Computed values

formula & symmetry & case & method & remark & formation energy [eV/atom] & experiment \\
\hline
Ir2ZnGa & P4/mmm & - & vdW-DF-C09 & doubtful: it includes the strain energy of another functional's geometry & -0.32 & - \\
Nb3Mo5 & Im-3m & - & PET-OMAD-S (machine-learned potential) & - & -0.09 & - \\
GaAl2As3 & Cmc2_1 & - & r²SCAN & - & -0.56 & - \\
Zr5Al3 & I4/mcm & - & GGA-PBEsol & - & -0.38 & formation enthalpy -384 kJ/mol (Knudsen effusion) \\
CaZrV2O8 & I-4m2 & - & HSE & - & -2.92 & - \\
CuNi5In2 & Amm2 & - & SevenNet-l3i5 (machine-learned potential) & - & -0.08 & - \\
TaMo3S4Se4 & Pm & sheet, 1 layer & r²SCAN+SOC & doubtful: it includes the strain energy of another functional's geometry & -0.90 & - \\
CaAgO2 & C2/m & - & DFT-LDA & doubtful: it includes the strain energy of another functional's geometry & -1.84 & - \\
Nb2WTiO8 & Cmmm & - & GGA-PBEsol & - & -2.55 & - \\
La3Zn2CdGa9 & F222 & - & r²SCAN & - & -0.57 & - \\
Mg4ZrAg5 & P4/mmm & - & GAM & doubtful: it includes the strain energy of another functional's geometry & -0.03 & - \\
Sr4Pd3Au5Sn2Ge6 & Fmm2 & - & HSE & doubtful: it includes the strain energy of another functional's geometry & -0.59 & - \\
Rb2AuCuTe2 & C2/m & - & PET-OMAD-S (machine-learned potential) & - & -0.55 & - \\
KInCl3 & R3 & - & r²SCAN & - & -1.66 & - \\
Sn6SiO8 & F-43m & - & BEEF-vdW & - & -1.65 & - \\
TaCoTe2 & P2_1/c & sheet, 1 layer & r²SCAN+D3(BJ) & - & -0.21 & - \\
Y2Rh2Au & P4/mbm & - & PET-OMat-S (machine-learned potential) & - & -0.80 & - \\
CsRbPbCd2Se4 & Cm & - & r²SCAN & - & -0.99 & - \\
Hf2TiSnTe5S3 & Pm & - & SevenNet-l3i5 (machine-learned potential) & doubtful: it includes the strain energy of another functional's geometry & -0.80 & - \\
NbMo2N3 & P6_322 & - & HSE & - & -0.62 & - \\
HfTiNb2Co2Si4 & Cm & - & r²SCAN+rVV10 & - & -0.76 & - \\
In5GaAl2As8 & Amm2 & - & r²SCAN & - & -0.44 & - \\
SrSnS2 & P2_1/m & - & MACE-MPA-0 (machine-learned potential) & - & -1.28 & - \\
Sn4Te5 & P-3m1 & - & HSE & doubtful: it includes the strain energy of another functional's geometry & -0.23 & - \\
Sc4Mo4B3C3 & P-1 & - & PET-OMAD-S (machine-learned potential) & - & -0.37 & - \\
Bi4STe2Se3 & Cm & - & PET-MAD-S 1.6+D3(BJ) (machine-learned potential) & - & -0.39 & - \\
CsRbNa2Cu2P2 & Pm & - & MACE-MPA-0 (machine-learned potential) & - & -0.32 & - \\
Mo3Se4Te2 & Cm & - & r²SCAN+rVV10 & - & -0.59 & - \\
Ta2Co5NiAl4 & I4/mmm & - & N12 & - & -0.54 & - \\
Li2SnS3 & Cmc2_1 & - & MACE-MPA-0+D3(BJ) (machine-learned potential) & - & -1.01 & - \\
TiNbCN & I4_1md & - & BEEF-vdW & doubtful: it includes the strain energy of another functional's geometry & -1.07 & - \\
Sc4TiIn5 & P4/mmm & - & GGA-PBEsol & - & -0.44 & - \\